DFT results

Ca6HfS8 [Fm-3m] by LDA → calculated VBM–CBM gap 1.9 eV
CaPtGeSi2 [I4mm] by r2SCAN → product of resistivity and electron mean free path along the c direction 21.05 10⁻¹⁶ Ω m²
InCu4Sn [F-43m] by TPSS (remark: doubtful: it includes the strain energy of another functional's geometry) → formation energy from the elements 0.0 eV atom⁻¹
chalcopyrite CdGeAs2, shear strain of +3.6% between the [001] and [110] directions by SOGGA → strain-induced change in total energy 3.819 meV atom⁻¹, τ 1.374 GPa
MnAl [Cmcm] by PBEsol+SOC → electronic density of states near the Fermi level (within about 0.2 eV) 0.570 states/eV per atom, maximum site-projected spin moment 2.697 μB, max. abs. orbital moment on a single atom 0.019 μB [measured: MnAl (τ, P4/mmm): ordered moment 1.94 μB (for Mn)]
Heusler TiCo2Al [Fm-3m], +2.4% (001) biaxial strain by r2SCAN → electronic density of states near the Fermi level (within about 0.2 eV) 0.317 states/eV per atom, ⟨v_F⟩ 4.090 10⁵ m/s, spin polarization around the Fermi energy 97.34 %, maximum site-projected spin moment 0.845 μB, strain-induced change in total energy 14.33 meV atom⁻¹, average of the two in-plane principal stresses (tension taken as positive) 7.459 GPa [measured: unstrained TiCo2Al (Fm-3m): ordered moment 0.35 μB (for Co)]
CaAg4P2 [Cmmm] by PET-MAD-S 1.6 (machine-learned potential) → formation energy from the elements -0.4 eV atom⁻¹
RhPtZnGa [Pmmm] by PET-MAD-S 1.6 (machine-learned potential) → formation energy from the elements -0.7 eV atom⁻¹
SrMg2Ti2O7 [Imm2] by PBEsol (remark: without LO-TO splitting) → highest phonon wavenumber at q = 0 (without LO–TO splitting) 774 cm⁻¹
RuTaCN [Amm2] by PET-OMat-S (machine-learned potential) → lowest Γ-point phonon frequency excluding acoustic modes (imaginary reported as negative) -89.98 cm⁻¹
In2O3 [P63/mmc], at 4 GPa by LDA (remark: without LO-TO splitting) → highest phonon wavenumber at q = 0 (without LO–TO splitting) 642 cm⁻¹ [measured: In2O3 (Ia-3): highest zone-centre phonon 636 cm⁻¹ (at 10 K, by Raman spectroscopy, on a single crystal)]
Na3InCl6 [R-3] by r2SCAN+D3(BJ)-ATM (remark: doubtful) → harmonic mean of the directional hole effective masses 4.456 m_e